{"compound": "ordered ZnAs0.75P1.25", "space_group": "P1, no. 1", "method": "HSE06 hybrid DFT", "energy of formation [eV per atom]": -0.27}
{"compound": "Na2LiCoH6", "space_group": "P-3m1", "method": "DFT-LDA", "shear modulus (Hill average) [GPa]": 17.91, "Young's modulus (Hill average) [GPa]": 43.22, "elastic constant C11 [GPa]": 63.52, "elastic constant C12 [GPa]": 13.91, "elastic constant C13 [GPa]": -3.25}
{"compound": "ordered Mg0.5Cd0.5Cl", "space_group": "P63/mmc, no. 194", "method": "HSE06 hybrid DFT", "calculated band gap [eV]": 0.15}
{"compound": "MnFePtNi", "space_group": "Pmmm, no. 47", "system": "pressure: 1.5 GPa", "method": "GGA-PBEsol", "net moment [μB per atom]": 0.00}
{"compound": "WIr2Ga", "space_group": "P4/mmm, no. 123", "method": "r2SCAN meta-GGA", "elastic Debye temperature [K]": 374.0}
{"compound": "Hf3Ni4Zn2", "space_group": "C2/m", "method": "HSE06 hybrid DFT", "calculated band gap [eV]": 0.00}
{"compound": "EuGaPb", "space_group": "P63/mmc, no. 194", "method": "SevenNet-0 (machine-learned potential)", "shear modulus (Hill average) [GPa]": 10.94, "Young's modulus (Hill average) [GPa]": 30.01, "elastic constant C11 [GPa]": 54.41, "elastic constant C12 [GPa]": 38.27, "elastic constant C13 [GPa]": 32.76, "elastic constant C33 [GPa]": 42.35}
{"compound": "SrPtSi3", "space_group": "I4mm, no. 107", "method": "PET-OMat-S (machine-learned potential)", "elastic constant C44 [GPa]": 57.60, "Poisson's ratio (Hill average)": 0.282, "longitudinal speed of sound in a polycrystal [km/s]": 4.995, "transverse speed of sound in a polycrystal [km/s]": 2.752, "elastic Debye temperature [K]": 343.2, "experimental value": "Debye temperature = 343 K (polycrystal, calorimetric, low-temperature heat capacity)"}
{"compound": "Sn8S3Se4Te", "space_group": "P4/mmm, no. 123", "method": "r2SCAN meta-GGA", "volume [Å³ per atom]": 26.9}
{"compound": "CsCl-type nickel monoaluminide", "method": "LDA (VWN)", "remark": "doubtful: it includes the strain energy of another functional's geometry", "energy relative to the CuPt type structure [meV/atom]": -269.3}
{"compound": "Mg2SnSiN4", "space_group": "I-4, no. 82", "system": "(001) in-plane biaxial strain of -4.5%", "method": "GGA-PBEsol", "volume [Å³ per atom]": 11.8}
{"compound": "Li3LaAg4", "space_group": "R-3m, no. 166", "method": "r2SCAN meta-GGA", "density of states within about 0.2 eV of the Fermi level [states/eV per atom]": 0.418}